Within PBEsol, GaInY2O6 (space group R3) is found to have a cell volume per atom of 12.7 Å³/atom.

NbTaO5 (space group I4mm) was studied in PBEsol, where its cell volume per atom equals 18.7 Å³/atom.

MoWTaP3 (space group Amm2) was studied in optB88-vdW, where its cell volume per atom equals 15.3 Å³/atom.

SiC (space group P3m1) was studied in Vashishta (force field), where its cell volume per atom equals 10.3 Å³/atom. Experimentally, SiC (R3m) has a volume of 10.33 Å³/atom (diffraction).

Within PET-MAD-S 1.6 (machine-learned potential), NbVHf2Si4 (space group Pmmm) is found to have a cell volume per atom of 16.0 Å³/atom.

GeSi4C5 (space group R3m) (10 GPa) was studied in PBEsol, where its cell volume per atom equals 10.4 Å³/atom.

B4 magnesium sulfide was studied in PBE, where its cell volume per atom equals 23.1 Å³/atom. Experiment gives MgS (Fm-3m) a volume of 17.61 Å³/atom (diffraction).

In3AsSb2 (space group I4/mmm) was studied in SevenNet-0 (machine-learned potential), where its cell volume per atom equals 27.2 Å³/atom.

rock-salt lanthanum monosulfide (space group Fm-3m) was studied in PET-OMAD-S (machine-learned potential), where its cell volume per atom equals 24.7 Å³/atom. When it is measured, the volume is 25.08 Å³/atom (diffraction).

hexagonal lithium antimonide (space group P63/mmc) (3 GPa) was studied in PBE, where its cell volume per atom equals 18.2 Å³/atom. As measured, Li3Sb (P63/mmc) at ambient pressure has a volume of 19.88 Å³/atom (diffraction).

Within MACE-MPA-0 (machine-learned potential), hexagonal cadmium sulfide (ε_biax = +1% in the (0001) plane) is found to have a cell volume per atom of 26.6 Å³/atom. As measured, unstrained CdS (P63mc) has a volume of 25.12 Å³/atom (diffraction).

PtTi3Si4 (space group Pm) was studied in PBEsol, where its cell volume per atom equals 14.5 Å³/atom.

Within PET-OMAD-S (machine-learned potential), AlCuCs2I6 (space group P4/mmm) is found to have a cell volume per atom of 35.6 Å³/atom.

Within CHGNet 0.3.0 (machine-learned potential), GdZn (space group Pm-3m) is found to have a cell volume per atom of 23.7 Å³/atom. In the lab, GdZn (Pm-3m) shows a volume of 23.68 Å³/atom (diffraction).

Within MACE-MPA-0 (machine-learned potential), Co7Mn (space group Cmm2) (uniaxial [100] strain of +3%) is found to have a cell volume per atom of 11.1 Å³/atom.

Within PET-OMAD-S (machine-learned potential), Ir2PtNiSi4 (space group Pm) (-0.8% biaxial strain in the (100) plane) is found to have a cell volume per atom of 13.7 Å³/atom.

Within r²SCAN, Cd3Nb2P4 (space group P-43m) is found to have a cell volume per atom of 22.1 Å³/atom.

Ti3HfO8 (space group Immm) (ε_biax = +1.2% in the (001) plane) was studied in PET-MAD-S 1.6 (machine-learned potential), where its cell volume per atom equals 11.2 Å³/atom.

Ti3NiSi4 (space group Pm) (+1.5% uniaxial strain along [010]) was studied in LDA, where its cell volume per atom equals 13.5 Å³/atom.

SnHf2GeO8 (space group Cmmm) (ε_biax = -0.75% in the (010) plane) was studied in PBEsol, where its cell volume per atom equals 11.4 Å³/atom.

Within PET-MAD-S 1.6 (machine-learned potential), Sn2Au (space group Fm-3m) is found to have a cell volume per atom of 25.5 Å³/atom. As measured, Sn2Au (Pbca) has a volume of 23.88 Å³/atom (diffraction).

Within PBE+D3(BJ), CuAlCl4 (space group P-42c) is found to have a cell volume per atom of 23.7 Å³/atom. In experiments on CuAlCl4 (Pna21), the volume is 25.06 Å³/atom (293 K, diffraction).

Within PBE, KLiSbNbO6 (space group R3) is found to have a cell volume per atom of 12.3 Å³/atom.

AgYSe2 (space group P212121) was studied in r²SCAN, where its cell volume per atom equals 24.9 Å³/atom.